| Crystal | Symmetry | Case | measured | Method | Remark | Result |
|---|---|---|---|---|---|---|
| (11-20)-oriented rhombohedral Ga3AlPAs3 surface | No. 160 | 7.9 Å film | - | PBEsol | - | ionization potential (IP) 5.2 eV |
| HfZrMo2W2 | Imm2 | - | - | optB88-vdW | doubtful: it includes the strain energy of another functional's geometry | ΔE_mix vs. F-43m HfZrW4 and F-43m HfZrMo4 9.719 meV atom⁻¹ |
| trigonal MgCdSSe | No. 156 | - | - | PBE | - | cell volume per atom 26 Å³/atom |
| (010)-oriented orthorhombic Fe3Pd surface | No. 65 | 4.2 Å film | - | MEAM (force field) | - | specific surface energy 1.7 J m⁻² |
| (100)-oriented triclinic CuV2O6 surface | No. 2 | 10.4 Å film | - | MACE-MPA-0 (machine-learned potential) | - | specific surface energy 0.3 J m⁻² |
| rhombohedral GaAlPSb | No. 160 | neutral gallium vacancy defect, under -2.25% of biaxial strain in the (0001) plane (on the ordered crystal's own axes), 28-atom cell, from the pure elements | - | PBEsol | - | E_f 2.1 eV |
| TiGeSi2O8 | Immm | neutral Ti-on-Si antisite, 36-atom cell, from the pure elements | - | MACE-MPA-0 (machine-learned potential) | - | E_f -0.8 eV |
| (11-20)-oriented rhombohedral Ga2In3As5 surface | No. 160 | 6.3 Å film | - | HSE06+D4 | - | ionization potential (IP) 5.3 eV |
| (11-20)-oriented trigonal MgZn2Te3 surface | No. 156 | 8.7 Å film | - | PBE | - | electron affinity χ 3.3 eV |
| (100)-oriented orthorhombic Si2CN4 surface | No. 41 | 5.5 Å film | - | LDA | doubtful: it includes the strain energy of another functional's geometry | specific surface energy 1.5 J m⁻² |
| CuAu-ordered Ga2PAs | P-4m2 | - | Ga2PAs (alloy, F-43m): band gap 2.0 eV (300 K) | LDA | - | computed largest spacing between adjacent energy levels near the Fermi level 0.873 eV; computed ε(lowest unoccupied) − ε(highest occupied) 0.873 eV |
| (010)-oriented orthorhombic Pd2Zn surface | No. 62 | 6.3 Å film | - | PBE | - | ⟨dNN⟩ 2.572 Å; film thickness (nucleus to nucleus) 4.221 Å; shortest interatomic distance 2.545 Å |
| CdHgS2 | Cm | - | - | LDA | - | lattice constant a 21.30 Å; lattice parameter b 4.111 Å; c 6.700 Å; β (conventional cell) 90.01 ° |
| rhombohedral In2PSb | No. 160 | tin substitutional on antimony, 1 in 7 | - | PBEsol | - | energy of substitution 0.6 eV |
| KBr | R-3m | Se substituting for Br, under -2.4% of biaxial strain in the (111) plane, 1 in 16 | - | TPSS | - | total magnetic moment per cell 1 Bohr magnetons; maximum site-projected spin moment 0.492 Bohr magnetons |
| (110)-oriented cubic LaH2 surface | - | 4.0 Å film | - | PBE | doubtful: it includes the strain energy of another functional's geometry | specific surface energy 0.8 J m⁻² |
| (11-20)-oriented wurtzite BN surface | - | 6.4 Å film | - | HSE06@PBE | - | ionization potential (IP) 7.3 eV |
| Mo | - | thin film exposing the (001) face, about 11 Å thick, with W for the outermost Mo | - | LDA | - | density of states within about 0.2 eV of the Fermi energy 0.933 states/eV per atom |
| CdS | - | thin film exposing the (110) face, about 10 Å thick, with O for the outermost S | - | HSE06@PBE | - | computed direct band gap 1.643 eV |
| cubic TlAg3 | No. 225 | - | - | MACE-MPA-0 (machine-learned potential) | - | ΔHf 0.1 eV/atom |
| Cd3Zn5S4Se4 | P1 | - | - | PBEsol | - | lattice constant a 3.989 Å; lattice parameter b 6.955 Å; c 13.74 Å |
| monoclinic Sn3GeF8 | No. 5 | - | - | PBE | - | electron effective mass m* 0.81 m_e |
| Co | - | (111) film, about 10 Å thick, with Pt for the outermost Co | - | vdW-DF | - | magnetic moment per atom 1.1 μB/atom |
| monoclinic ScSbSeTe2 | No. 8 | germanium substitutional on scandium (9-fold site), 1 in 6 | - | LDA | doubtful | total magnetic moment per cell 0.047 Bohr magnetons; maximum site-projected spin moment 0.008 Bohr magnetons |